DFT results

Within DFT (r2SCAN), ZrSb2 [I4/mcm] is found to have a ΔHf of -0.61 eV/atom.

Within MACE-MPA-0 (machine-learned potential), ZnSc4P4S [R3m, #160] is found to have a ΔHf of -0.94 eV/atom.

Sc2LuAlO6 [R-3] was studied in hybrid DFT (HSE06), where its calculated energy band gap equals 6.25 eV.

Within DFT-PBEsol, strontium tin oxide (SrSnO3) [Cmcm, #63] is found to have an average volume per atom of 13.2 Å3/atom. Measurements on SrSnO3 (Pnma) find a volume of 13.07 Å³/atom (diffraction).

Within PBEsol+DMFT, Ti6O [P-31m, #162] is found to have a maximum dynamically screened moment of a d shell in the paramagnetic state of 0.075 μ_B, a largest instantaneous d-shell magnetic moment of 1.646 μ_B and a ratio of the quasiparticle effective mass to the band mass of 1.239.

Within DFT-PBEsol, NbCoGe [P4/nmm] is found to have a DOS near EF (about ±0.2 eV) of 0.445 states/eV per atom, a Hill-averaged shear modulus GH of 98.89 GPa, an E_VRH of 256.7 GPa, a C11 of 307.0 GPa, a C12 of 162.3 GPa and a C13 of 145.8 GPa.

TaHfSi [Fmmm, #69] was studied in vdW-DF3-opt1, where its DOS near EF (about ±0.2 eV) equals 0.548 states/eV per atom.

Ta3Ni [P4/mmm] was studied in PET-OMat-S (machine-learned potential), where its average volume per atom equals 16.4 Å3/atom.

Within SevenNet-0 (machine-learned potential), Hg2SnSiAs4 [I-42m, #121] is found to have a ΔHf of 0.00 eV/atom.

Within optB88-vdW, Y2Mn2CoCuGe4 [C222, #21] is found to have a DOS near EF (about ±0.2 eV) of 0.612 states/eV per atom and a maximum site-projected spin moment of 3.004 μ_B.

Within DFT-PBEsol, Cu4ZnGe2 [P4/mmm] is found to have a DOS near EF (about ±0.2 eV) of 0.258 states/eV per atom.

wurtzite zinc(II) sulfide (-2.4% uniaxial strain along [11-20], other dimensions held) was studied in hybrid DFT (HSE06), where its calculated lowest direct band-gap energy E_dir equals 3.318 eV. As measured, unstrained ZnS (2H, P63mc) has a band gap of 3.91 eV (2 K, gap at Gamma).

Within DFT-PBEsol, Pb3Zn3SeTe5 [P3m1, #156] (at 1.5 GPa) is found to have an average volume per atom of 32.5 Å3/atom.

Ga3AlP2N2 [Pmm2] was studied in DFT (r2SCAN), where its mean interatomic distance between phosphorus and its 4 nearest neighbouring atoms equals 2.285 Å.

Within DFT (r2SCAN), Cd2Hg2SeS2Te [Pm, #6] (+2% uniaxial strain along [010]) is found to have a lowest q = 0 optical phonon frequency ν_opt (minus sign if imaginary) of 11.94 cm-1.

Within WC, Ti2MoCu [P4/mmm] is found to have a DOS near EF (about ±0.2 eV) of 0.990 states/eV per atom and an average vF of 3.200 10⁵ m/s.